We ran DFT-HSE06 on CoSbTe (Pmn21) (on the lattice of IrSbTe) and found that its density of states within about 0.2 eV of the Fermi energy is 0.045 states/eV per atom.
When Y3GaO6 (Cmc21) (+0.8% uniaxial strain along [100]) is calculated with DFT-r2SCAN, the ΔE vs. the undeformed cell is 0.523 meV atom⁻¹ and the uniaxial stress (tension positive) is 1.781 GPa.
Experiment gives unstrained In6S7 (P21/m) a band gap of 0.64 eV (single crystal, electrical conductivity and Hall coefficient against temperature). We ran DFT-r2SCAN on In6S7 (P21/m) (+1.5% biaxial strain in the (001) plane) and found that its theoretical minimum direct band gap is 0.586 eV.
When MoW3Se7Te (P3m1) is calculated with r²SCAN+D3(BJ), the mass density is 8.719 g/cm³, the average nearest-neighbor distance is 2.545 Å, the unit cell dimension a is 3.325 Å, the c is 26.42 Å and the mean Mo-site bond distance (CN = 6) is 2.607 Å.
When L12 TaCo3 (Pm-3m) is calculated with SevenNet-l3i5 (machine-learned potential), the longitudinal sound speed in the polycrystalline material is 5.278 km/s, the vt (polycrystal) is 2.460 km/s and the Debye characteristic temperature from elastic data is 359.6 K.
We ran DFT-PBEsol on Pt3AuCd4 (P4/mmm) and found that its average volume per atom is 17 Å³/atom.
We ran rev-vdW-DF2 on Ga2B2N3Sb (P3m1) and found that its ΔHf is 0.0 eV atom⁻¹.
We ran DFT-PBEsol on TiRuP2O8 (Amm2) and found that its density of states within about 0.4 eV of the Fermi energy is 0.309 states/eV per atom.
When Mn4SnSe8 (R-3m) (no spin) is calculated with DFT-PBEsol, the density of states within about 0.4 eV of the Fermi energy is 1.471 states/eV per atom and the E − EFM (FM-initialized reference) is 697.2 meV per Mn atom.
When PrRhSi (P4/nmm) (on the lattice of PrCoSi) is calculated with DFT-HSE06, the magnetic moment per atom is 0.8 μB/atom.
We ran DFT-PBEsol on LiSeAsS (Cm) (-0.5% biaxial strain in the (100) plane) and found that its theoretical minimum direct band gap is 0.487 eV.
In the lab, unstrained CuAlS2 (I-42d) shows a hole mass of 1.1 m_e (single crystal, heavy holes, topmost valence band V1, from exciton translation mass 1.0-1.3, exciton reflectivity analysis). In the lab, unstrained CuAlS2 (chalcopyrite, I-42d) shows a band gap of 3.5 eV (direct). We ran DFT-HSE06 on chalcopyrite CuAlS2 (I-42d) (+4.5% shear strain between [100] and [001]) and found that its theoretical minimum direct band gap is 3.137 eV, its mh* (harmonic average over directions) is 0.778 m0, its ΔE vs. the undeformed cell is 5.926 meV atom⁻¹ and its shearing stress is 2.257 GPa.
When InSbSeTe2 (R3m) is calculated with TASK, the mh* (harmonic average over directions) is 0.408 m0 and the median optical transition energy E_med is 3.057 eV.
When unstrained TiAl2 (Cmmm) is measured, the volume is 16.09 Å³/atom (diffraction). When h-TiAl2 (+0.75% biaxial strain in the (100) plane) is calculated with DFT-HSE06, the average volume per atom is 16 Å³/atom.
We ran DFT-PBEsol on rock-salt ZrS (Fm-3m) and found that its density of states within about 0.2 eV of the Fermi energy is 0.648 states/eV per atom and its Fermi velocity averaged over the Fermi surface is 7.813 10⁵ m/s.
We ran PET-OMat-S (machine-learned potential) on Ni8Ga (I4/mmm) and found that its ΔHf is -0.1 eV atom⁻¹.